DFT results

- cubic Li2S: PET-MAD-S 1.6+D3(BJ) (machine-learned potential) average volume per atom 15 A^3/atom [experiment: volume 15.62 Å³/atom (diffraction)]
- SnGe (F-43m): WC average volume per atom 29 A^3/atom
- L12 Ni3Ge (Pm-3m), +0.8% uniaxial strain along [111]: PBE average volume per atom 12 A^3/atom
- Ca2PI (R-3m): optB88-vdW average volume per atom 29 A^3/atom [experiment: volume 29.75 Å³/atom (diffraction)]